We ran r²SCAN on Nb$_7$Mo (space group P4/mmm) and found that its calculated bandgap energy is 0.00 eV.

We ran r²SCAN on Ti$_2$TaGeSi$_5$ (space group C2) and found that its electron-phonon mass enhancement parameter λ is 0.261 and its electron mean free path at 300 K is 14.56 nm.

We ran LDA on SbTe2Se3 (space group Pm) and found that its volume is 26.5 Å3/atom.

We ran HSE06 on trirutile MgTa$_2$O$_6$ (under uniaxial strain of +0.8% in the [110] direction) and found that its volume is 11.4 Å3/atom. As measured, unstrained MgTa2O6 (P42/mnm) has a volume of 11.38 Å³/atom (diffraction).

When ZnCuGaAl (space group Cmme) is calculated with optB88-vdW, the enthalpy of formation is 0.01 eV per atom.

We ran MN15 on Mg$_2$ZnP$_2$ (space group P3m1) and found that its calculated direct gap E$_g$,dir is 3.766 eV.

We ran r2SCAN0 on Ga$_4$As$_3$Bi (space group P$\bar{4}$3m) and found that its calculated bandgap energy is 1.18 eV.

We ran r²SCAN on GaAl$_3$As$_2$Sb$_2$ (space group Cm) and found that its unit cell dimension a is 13.91 Å, its b-axis lattice constant is 4.185 Å, its unit-cell parameter c is 7.244 Å, its density is 4.350 g/cm³, its avg. NN distance r$_{NN}$ is 2.513 Å and its conventional unit cell angle β is 100.0 °.

We ran MACE-MPA-0 (machine-learned potential) on Mn$_2$FeNi (space group Pmm2) (at a pressure of 4 GPa) (remark: without LO-TO splitting) and found that its highest-frequency Γ mode without LO–TO splitting is 263 1/cm.

When MnAl$_2$Pd$_9$ (space group P$\bar{3}$m1) is calculated with MACE-MPA-0 (machine-learned potential), the elastic-constant Debye temperature T$_D$ is 316.0 K.

When CaLaLuZn (space group I4/mmm) is calculated with HSE06, the enthalpy of formation is -0.14 eV per atom.

We ran LDA on W$_2$Rh$_3$Zn (space group P4/mmm) and found that its N(E) within ~0.2 eV of E$_F$ is 0.503 states/eV per atom.

We ran PET-OMAD-S (machine-learned potential) on WV$_2$Si$_6$ (space group C222) and found that its bulk elastic modulus is 190 GPa.

We ran GGA-PBEsol on Ta2NiAl3 (space group P63/mmc) and found that its wavenumber of the lowest-lying optical phonon at the Brillouin zone centre (negative if imaginary) is 113.2 1/cm, its ρ$_{ab}$ (phonon-limited, 300 K) is 31.86 micro-ohm cm, its phonon contribution to the c-axis resistivity at 300 K is 8.667 micro-ohm cm, its electron-phonon mass enhancement parameter λ is 0.129 and its electron mean free path at 300 K is 15.03 nm.

We ran GGA-PBEsol on La$_3$Y$_3$Au$_4$Zn$_2$ (space group I4/mmm) and found that its N(E) within ~0.4 eV of E$_F$ is 0.807 states/eV per atom, its Voigt–Reuss–Hill shear modulus is 24.98 GPa, its aggregate Young's modulus Y (VRH) is 67.34 GPa, its ω$_{max}$(Γ) of the simulation cell is 153.0 1/cm, its energy of mixing ΔE$_{mix}$ (reference states: Y$_3$Au$_2$Zn and La$_3$Au$_2$Zn, both in space group P4/mmm) is 22.11 meV atom⁻¹ and its polycrystalline Poisson's ratio ν (Hill average) is 0.348.

We ran MS1 on ScAu5 (space group F-43m) and found that its volume is 18.2 Å3/atom.

When CsCuC2 (space group P42/mmc) (+0.75% uniaxial strain along [110]) is calculated with GGA-PBEsol, the volume is 27.2 Å3/atom.

When Pb$_3$SnS$_4$ (space group P4/mmm) is calculated with PET-OMAD-S (machine-learned potential), the enthalpy of formation is -0.53 eV per atom.

When K2PdC2 (space group P-3m1) is calculated with HSE06, the unit cell dimension a is 5.157 Å, the unit-cell parameter c is 5.274 Å, the density is 2.852 g/cm³ and the avg. NN distance r$_{NN}$ is 2.114 Å. When it is measured, a = 5.106 Å (298 K, neutron powder diffraction).

We ran r2SCAN+D3(BJ) on W3MoS4Te4 (space group P3m1) (-1% biaxial strain in the (0001) plane) and found that its volume is 21.1 Å3/atom.

We ran optB88-vdW on ordered Ta$_{1.75}$Nb$_{0.25}$Pt (space group I4mm) and found that its N(E) within ~0.4 eV of E$_F$ is 0.788 states/eV per atom.

When Hg$_4$OTe$_3$ (space group P3m1) is calculated with r²SCAN, the enthalpy of formation is -0.07 eV per atom.

When La$_4$Pt$_4$MgCd (space group C2/m) is calculated with LDA (remark: doubtful: it includes the strain energy of another functional's geometry), the enthalpy of formation is -0.88 eV per atom.

When Au$_2$In$_5$Sn$_3$ (space group P1) is calculated with GGA-PBEsol, the volume is 24.3 Å3/atom.